Within HSE06 hybrid DFT, In4GaN4As [I-4m2] is found to have a DOS near EF (about ±0.2 eV) of 0.089 states/eV per atom.
MoAl2 [I4/mmm] was studied in DFT-LDA (remark: without LO-TO splitting), where its highest-frequency Γ mode without LO–TO splitting equals 325 1/cm.
Within rVV10, Si2H2Cl4 [P21/c] (+0.5% [001] uniaxial strain) (remark: doubtful) is found to have a reciprocal of the direction-averaged inverse hole effective mass of 2.597 m₀.
Within SevenNet-0 (machine-learned potential), MgTaPt6 [P4/mmm] is found to have a bulk modulus of 191 GPa.
Within PET-OMat-S (machine-learned potential), kesterite-type Cu2ZnGeS4 (-1% [110] uniaxial strain) is found to have a strain energy Es of 0.567 meV/atom and a tension-positive uniaxial stress of -0.965 GPa.
Within B3PW91, CuCd2ScTe4 [Ama2] (remark: doubtful: it includes the strain energy of another functional's geometry) is found to have an energy relative to the I-42m ordering of 12.19 meV/atom.
CaMg2Ag4 [I4/mmm] was studied in SevenNet-0 (machine-learned potential), where its C44 equals 14.80 GPa, its Voigt-Reuss-Hill Poisson ratio ν_VRH equals 0.360, its longitudinal acoustic velocity (polycrystalline average) equals 3.670 km s⁻¹, its transverse acoustic velocity vT in polycrystalline form equals 1.715 km s⁻¹ and its θD^el equals 208.1 K.
NiRu [Pm-3m] (at the lattice parameters of NiCu) was studied in mBEEF, where its DOS near EF (about ±0.2 eV) equals 0.899 states/eV per atom, its avg. Fermi velocity vF equals 5.466 10⁵ m/s and its highest spin magnetic moment among all atomic sites equals 0.000 μB.
Within PET-OMat-S (machine-learned potential), CoPt6Sn [P4/mmm] (-1% biaxial strain parallel to (001)) is found to have a mean atomic volume of 15.6 Å^3/atom.
WMo3S4Se2Te2 [P3m1] (P3m1 order with 4% unlike pairs) was studied in rev-vdW-DF2, where its formation energy from the elements equals -0.69 eV atom⁻¹.
TaPd7 [I4/mmm] was studied in TM (remark: doubtful: it includes the strain energy of another functional's geometry), where its formation energy from the elements equals -0.31 eV atom⁻¹.
Ta [Fd-3m] was studied in HSE06 hybrid DFT, where its DOS near EF (about ±0.2 eV) equals 0.674 states/eV per atom.
TaSTe [F-43m] was studied in LAK, where its DOS near EF (about ±0.4 eV) equals 0.716 states/eV per atom.
Within HSE06 hybrid DFT, LaCoAs [I41md] (remark: doubtful: a missing or small moment may come from starting with too little spin, or none; without LO-TO splitting) is found to have a highest-frequency Γ mode without LO–TO splitting of 269 1/cm.
Within DFT-LDA, KRuBi2O6 [R3] is found to have a magnetization M of 0.06 Bohr magnetons per atom.
Within DFT (PBEsol), Gd2CoAl4Si2 [I4/mmm] (applied [110]–[001] shear of +3%) is found to have a theoretical band gap of 0.00 eV.
Within rVV10, P4SO6 [P21/c] (pressure: 1 GPa) is found to have an average electron effective mass of 1.39 m₀.
Within SevenNet-l3i5 (machine-learned potential), AgCuCl6 [R-3] (remark: doubtful: it relaxed to a cell whose proportions differ from the given one's by over 8%) is found to have a mean atomic volume of 25.2 Å^3/atom.
In the lab, Kr (solid, Fm-3m) at ambient pressure shows an electron mass of 0.5 m_e (from Wannier series of methyl iodide impurity, impurity absorption spectra). Within DFT-LDA, Kr [Fm-3m] (pressure: 6 GPa) is found to have an average electron effective mass of 0.32 m₀.
CsRbK2Cl4 [P2/m] was studied in HSE06+BSE, where its EB of the lowest-lying direct exciton equals 1.093 eV, its spectral position of the lowest-energy bright exciton equals 5.104 eV, its lowest photon energy hν with α ≥ 10 μm⁻¹ equals 4.910 eV, its R at 589 nm equals 6.674 % and its index of refraction n for 589 nm light equals 1.697.
CoNi2Zn [P4mm] was studied in HSE06 hybrid DFT (remark: doubtful), where its formation energy from the elements equals -0.13 eV atom⁻¹.
Within r2SCAN meta-GGA, BiAs3Se6 [P21/m] is found to have a mean atomic volume of 26.9 Å^3/atom.
Ba2IrN6 [Fm-3m] was studied in r2SCAN meta-GGA, where its ρ_calc equals 6.704 g/cm3, its average nearest-neighbor distance ⟨dNN⟩ equals 2.148 angstrom and its cell parameter a equals 8.172 angstrom.
Ca3CoO6 [Fm-3m] was studied in r2SCAN meta-GGA, where its R at 589 nm equals 8.630 %, its index of refraction n for 589 nm light equals 1.818, its k (589 nm) equals 0.133, its index of refraction n for 193 nm light equals 1.721 and its k (193 nm) equals 0.909.
TaPd8 [I4/mmm] was studied in HSE06 hybrid DFT, where its formation energy from the elements equals -0.44 eV atom⁻¹.
ordered Sc2S0.5Se2.5 [C2/m] was studied in HSE06 hybrid DFT (remark: doubtful: it includes the strain energy of another functional's geometry), where its formation energy from the elements equals -1.90 eV atom⁻¹.
Ti3V3C4 [P3m1] was studied in MACE-MPA-0 (machine-learned potential), where its mean atomic volume equals 11.6 Å^3/atom.
In the lab, W2B (I4/mcm) shows a band gap of 0 eV (a metal, no gap). W2B [I4/mcm] was studied in TPSS, where its theoretical band gap equals 0.00 eV.
Experimentally, C6H5ClN2 (P-1) has a volume of 12.61 Å³/atom (123 K, diffraction). Within PET-MAD-S 1.6+D3(BJ) (machine-learned potential), C6H5ClN2 [P-1] is found to have a mean atomic volume of 11.4 Å^3/atom.
Within r2SCAN+D3(BJ)-ATM, ZnGaAsS [R3m] (-0.8% biaxial strain parallel to (0001)) is found to have a mean atomic volume of 20.8 Å^3/atom.
Within DFT (PBEsol), Ga3Al4P6As [R3m] (+2.4% biaxial strain parallel to (0001)) is found to have a theoretical minimum direct band gap of 1.226 eV.
InAt [Fm-3m] was studied in DFT (PBEsol), where its average electron effective mass equals 0.15 m₀.